crystal & space group & case & functional & result & observed \\
\hline
Hf2ReFe & Fm-3m & - & DFT (r2SCAN) & formation energy -0.22 eV/atom & - \\
Zr$_2$Fe$_3$Si & R$\bar{3}$m & - & DFT-PBE & net magnetic moment 0.67 μB/atom & - \\
gamma-FeO(OH) & Cmc21 & - & r²SCAN+U & shear modulus 51 GPa; Young's modulus 130 GPa & - \\
antiperovskite Lu3InN & Pm-3m & - & r²SCAN+rVV10 & volume 19.9 Å³/atom & volume = 20.39 Å³/atom (diffraction) \\
RbLi6NbO6 & R-3m & - & DFT (r2SCAN) & volume 10.2 Å³/atom & - \\
lead(II) sulfide & P4/nmm & - & hybrid DFT (HSE06) & theoretical least direct gap 1.37 eV & PbS (rocksalt, Fm-3m): smallest direct gap = 0.41 eV (300 K) \\
MnCr$_2$O$_8$ & Pnnm & - & r²SCAN+U & theoretical least direct gap 1.93 eV & - \\
cubic perovskite rubidium magnesium fluoride & - & - & DFT-PBEsol & change of the gap with temperature near 300 K at a fixed lattice -1.310 meV/K; electronic permittivity in PBEsol 2.3; static permittivity in PBEsol 6.3; mean energy of the polar phonons in PBEsol 51 meV & - \\
U2TaC3 & R-3m & - & DFT-PBEsol & energy to lift an f electron into the empty bands, in the Hubbard-I limit 2.3 eV & - \\
iron digermanide & Fm$\bar{3}$m & - & DFT (r2SCAN) & net magnetic moment 0.00 μB/atom & - \\
LiFe$_4$Se$_4$ & Cmm2 & - & DFT (r2SCAN) & largest atomic moment 3.32 μB; magnetisation 0.00 T & - \\
BiHgO$_2$I & P2$_1$/m & - & r²SCAN+D4 & net magnetic moment 0.00 μB/atom & - \\
Ti$_5$Ni$_4$ & P6$_3$/mcm & - & DFT (r2SCAN) & formation energy -0.26 eV/atom & - \\
ScVCrB$_6$ & Pmma & - & DFT-PBE & volume 8.6 Å³/atom & - \\
thorite (thorium orthosilicate) & - & - & PET-MAD & rise of pressure for each kelvin at fixed volume and 300 K by a learned potential 1.05 MPa/K & - \\
Na2Co3S6 & P-31m & - & DFT-PBE & volume 17.7 Å³/atom & - \\
Cr$_2$TiNbO$_8$ & Imm2 & transition: Curie & PBE+U fit to orders, Monte Carlo & Curie temperature by the fit to orders 170 K & - \\
LiAu$_3$S$_2$ & R$\bar{3}$m & - & hybrid DFT (HSE06) & theoretical least direct gap 3.00 eV & - \\
Na3TeF & Pm-3m & - & DFT-PBE & density 3.37 g/cm³; cohesive energy 3.01 eV/atom & - \\
IrZnLi$_{4}$O$_{6}$ & C2 & - & DFT (r2SCAN) & formation energy -1.66 eV/atom & - \\
Ac$_2$VTcO$_6$ & P2$_1$/c & - & DFT (r2SCAN) & theoretical least direct gap 0.34 eV & - \\
Co$_2$VO$_4$ & P4$_1$ & - & r²SCAN+U & bulk modulus 177 GPa & - \\
Sr2TlIn & Fm-3m & - & DFT (r2SCAN) & largest atomic moment 0.30 μB; magnetisation 0.00 T; size of the spin polarisation at Fermi level 27 % & - \\
ScMnCoNi & F$\bar{4}$3m & - & DFT (r2SCAN) & net magnetic moment 1.26 μB/atom & - \\